LAK run on BaSrGeS4 (P21/m), -2.4% uniaxial strain along [100], other dimensions held finished: calculated smallest direct gap = 3.416 eV
r²SCAN+D3(BJ) run on triclinic C26H8I2F14N2O4 (No. 2) finished: bulk modulus = 11 GPa
r²SCAN+rVV10 run on trigonal SnTi2SSe5 (No. 156) finished: density = 5.107 g/cm³, mean distance to the nearest neighbour = 2.578 Å, lattice constant a = 3.635 Å, lattice constant c = 18.23 Å, mean distance from the Sn site to its 6 nearest neighbours = 2.663 Å
HLE17 run on rhombohedral Cs3Rb2CuBiSb (No. 160) finished: mean electron mass = 0.21 electron masses
HSE12s run on W2C (P-31m) finished: calculated band gap = 0.00 eV [observed: W2C (hexagonal): band gap 0 eV (a metal, no gap)]
optB88-vdW run on tetragonal V4WIr5 (No. 123) finished: density of states within about 0.2 eV of the Fermi level = 0.996 states/eV per atom
r2SCAN run on hexagonal MoAu7 (No. 187) finished: volume = 17.3 Å³ per atom
mBJ run on chalcopyrite ZnSiP2 (I-42d) finished: hole mass (harmonic mean over directions) = 0.396 m_e [observed: hole mass 0.4 m_e (300 K, Hall effect)]
WC run on monoclinic Cu2PbS3 (No. 9) finished: density of states within about 0.4 eV of the Fermi level = 0.541 states/eV per atom
LDA run on BaPb2Te3 (P-3m1) finished: calculated smallest direct gap = 1.119 eV
r2SCAN run on monoclinic Ag4Ge2S4TeSe (No. 8), +1% biaxial strain in the (001) plane finished: lattice constant a = 7.249 Å, lattice constant b = 12.08 Å, lattice constant c = 6.739 Å, density = 5.130 g/cm³, mean distance to the nearest neighbour = 2.369 Å, shortest distance from Ag to its first shell of neighbours = 2.522 Å
PBEsol run on Sc5PTe4 (Immm) finished: energy of formation = -1.26 eV per atom
MACE-MPA-0 (machine-learned potential) run on tetragonal GdSnO (No. 129) finished: energy of formation = -2.27 eV per atom
PBEsol run on Ruddlesden-Popper dibarium stannate (No. 139) finished: calculated band gap = 2.76 eV
r²SCAN+D3(BJ) run on monoclinic C4H5ClN2O4 (No. 14), at 1.5 GPa finished: volume = 9.3 Å³ per atom [observed: C4H5ClN2O4 (P21/c) at ambient pressure: volume 10.63 Å³/atom (294 K, diffraction)]
PBEsol run on tetragonal Lu3Ta2N5O2 (No. 139) (remark: doubtful: the gap is so narrow that the bands may be inverted) finished: mean electron mass = 0.11 electron masses